Mg₂GeSiN₄ (010) surface (Pmn2₁, no. 31), 11.4 Å thin film; PBEsol+D3(BJ); E_vac − E_CBM: 2.1 eV
PdMoWV (I4mm, no. 107); r²SCAN+SOC (remark: doubtful: it includes the strain energy of another functional's geometry); formation energy from the elements: 0.0 eV atom⁻¹
PbZr₂C MAX phase (112̄0) surface, 5.1 Å thin film; r2SCAN; average nearest-neighbor distance: 2.409 Å; film thickness measured between the outermost atomic centers: 3.309 Å; min. internuclear distance: 2.162 Å
Zn₅Ce (P6/mmm, no. 191); PBEsol; cell length a: 5.269 Å; cell length c: 4.186 Å; vs experiment: a = 5.416, c = 4.265 Å (diffraction)
Pd3Au4Cu (C2/m), neutral Au vacancy (next to 4 Au, 3 Cu and 5 Pd), 32-atom cell, from the pure elements; r2SCAN; formation energy: 1.3 eV
Zr₂N₂O (101) surface (I4/mmm, no. 139), 11.3 Å thin film; HISS (remark: doubtful: it includes the strain energy of another functional's geometry); surface energy per unit area: 1.1 J m-2
NaK₄At₅ (R3̄m, no. 166); PBEsol; θD^el: 103.7 K
In2Ga6Se7S, sheet; r2SCAN; E_vac − E_CBM: 3.8 eV
Y₄LaAs₅ (110) surface (C2/m, no. 12), 7.8 Å thin film; BLYP (remark: doubtful: it includes the strain energy of another functional's geometry); surface energy per unit area: 1.2 J m-2
GaInAg₂Ca₄ (112̄0) surface (R3̄m, no. 166), 7.8 Å thin film; HSE06; calculated E_gap: 0.0 eV
Cu₃LaGe₂ (101̄0) surface (P6₃/mmc, no. 194), 10.6 Å thin film; PBEsol; surface energy per unit area: 1.5 J m-2
BaAl2S4 (I422); r²SCAN+D4; calculated smallest direct gap: 4.267 eV; vs experiment: BaAl2S4 (cubic, Pa-3): band gap = 4.1 eV
Zn₈Co₄Hf (C2/m, no. 12); LDA; mean density of states in a window of roughly ±0.4 eV centred on EF: 0.775 states/eV per atom; spin polarisation in the vicinity of the Fermi level: -29.15 %; maximum local spin moment: 0.909 μB
MnTiO₄ (001) surface (P2/c, no. 13), 9.7 Å thin film; HISS (remark: not the ground state); ionisation energy: 8.7 eV
YPd2Sb (P63/mmc), (11-20) surface, 11.3 Å film; r2SCAN; surface energy per unit area: 1.2 J m-2
Zn₂Mg₃ (C2/m, no. 12), substitutional Cu on the Zn site (CuZn), 1/12 substitution; PBEsol; mean density of states in a window of roughly ±0.4 eV centred on EF: 0.311 states/eV per atom
Mo₂W₂STe₇ (P3m1, no. 156), neutral Te vacancy (VTe) (site 6 of 7), 36 atoms per supercell, pure elements as reference; HSE06 (remark: doubtful: it includes the strain energy of another functional's geometry); formation energy: 1.8 eV
Sc2Nb2Fe2Si3Ge (Cm); HSE06 (remark: doubtful: it includes the strain energy of another functional's geometry); formation energy referenced to the C2/m phases of ScNbFeSi₂ and ScNbFeGe₂: 33.26 meV per atom
Ga₄TeS₃ (P3m1, no. 156), neutral Te on the Ga site (TeGa) (site 4 of 4), 32 atoms per supercell, pure elements as reference; r²SCAN+D3(BJ)-ATM; formation energy: 3.8 eV
SnGe2SiSe8 (P2), In substituting for Ge (site 2 of 2), 1 in 8; PBEsol (remark: doubtful: the moment doesn't fit the electron count, so bands are partly filled on this k-mesh); total spin moment per cell: 0.735 μB; maximum local spin moment: 0.057 μB
Ir₄Y₂GeSi₃ (P4̄m2, no. 115), neutral Ir vacancy (VIr) (site 2 of 3), supercell of 30 atoms; r²SCAN-L; mean density of states in a window of roughly ±0.4 eV centred on EF: 0.488 states/eV per atom
CoHfSi (010) surface (Pnma, no. 62), 7.6 Å thin film; LDA (remark: doubtful: it includes the strain energy of another functional's geometry); surface energy per unit area: 2.9 J m-2
β-AuTi₃, substitutional Pb on the Au site (PbAu), 1/8 substitution; OFR2; mean density of states in a window of roughly ±0.4 eV centred on EF: 1.033 states/eV per atom
Sn₄S₆SeTe (P3m1, no. 156); LDA; mean density of states in a window of roughly ±0.4 eV centred on EF: 0.173 states/eV per atom